{"compound": "rhombohedral Bi", "space_group": "R-3m", "method": "PBE0", "elastic constant C33 [GPa]": 27.9, "elastic constant C44 [GPa]": 16.1, "elastic constant C66 [GPa]": 25.4, "experiment": "C33 = 38.2 GPa (single crystal, 298 K, adiabatic), C44 = 11.23 GPa (single crystal, 295 K), C66 = 17.65 GPa (trigonal, single crystal)"}
{"compound": "rock-salt NaI", "method": "r2SCANh", "TO phonon at Γ [cm⁻¹]": 115, "experiment": "zone-centre TO phonon = 117 cm⁻¹ (infrared reflectivity oscillator fit)"}
{"compound": "Cs₂AgInCl₆ double perovskite", "space_group": "Fm-3m", "method": "MS2", "volume [Å³ per atom]": 29.1, "experiment": "volume = 28.68 Å³/atom (213 K, diffraction)"}
{"compound": "CuMnO₂", "space_group": "C2/m", "method": "r2SCAN0", "remark": "in its own antiferromagnetic order", "magnetic moment [μB per atom]": 0.00}
{"compound": "TlAsSe₂", "space_group": "P2₁/c", "method": "SCAN", "lattice constant a [Å]": 6.325, "lattice constant b [Å]": 24.101, "lattice constant c [Å]": 12.633, "cell angle β [degrees]": 108.91}
{"compound": "ZnMn2O4", "space_group": "I41/amd", "method": "optB88-vdW", "theoretical band gap [eV]": 0.83, "experiment": "band gap = 1.7 eV (spinel, p-type)"}
{"compound": "KEuGeS4", "space_group": "P21", "method": "optB86b-vdW", "remark": "without LO-TO splitting", "highest zone-center phonon [cm⁻¹]": 396}
{"compound": "Tl2Te3", "space_group": "Cc", "method": "r2SCANh", "formation energy [eV per atom]": -0.21, "experiment": "Tl2Te3 (C2/c): formation enthalpy = -90.2 kJ/mol (at 298 K, by electromotive force measurements)"}
{"compound": "antifluorite K₂Te", "method": "HSEsol", "formation energy [eV per atom]": -1.13}
{"compound": "chalcopyrite CdGeP₂", "method": "DFT-LDA", "theoretical band gap [eV]": 0.86, "experiment": "band gap = 1.72 eV (chalcopyrite)"}
{"compound": "Zn₂MoO₄(TeO₃)", "space_group": "P2₁", "method": "rev-vdW-DF2", "lattice constant a [Å]": 5.182, "lattice constant b [Å]": 8.473, "lattice constant c [Å]": 7.280, "cell angle β [degrees]": 99.69}
{"compound": "cubic CaTiO3", "space_group": "Pm-3m", "method": "r2SCAN0", "volume [Å³ per atom]": 11.2, "experiment": "CaTiO3 (Pnma): volume = 11.18 Å³/atom (diffraction)"}
{"compound": "A15 V₃Si", "space_group": "Pm-3n", "method": "BLYP", "magnetic moment [μB per atom]": 0.00}
{"compound": "uraninite (UO₂)", "method": "vdW-DF-cx", "formation energy [eV per atom]": -3.35, "experiment": "formation enthalpy = -259 kcal/mol (298 K)"}
{"compound": "double perovskite Ba₂NiWO₆", "method": "PBE0", "spin moment of Ni [μB]": 1.75, "experiment": "ordered moment = 2.3 μB (perovskite, for Ni, neutron diffraction)"}
{"compound": "CaFeSi₂O₆", "space_group": "C2/c", "method": "revPBE", "bulk modulus [GPa]": 90, "experiment": "bulk modulus = 120 GPa (hedenbergite, single crystal, 298 K, adiabatic)"}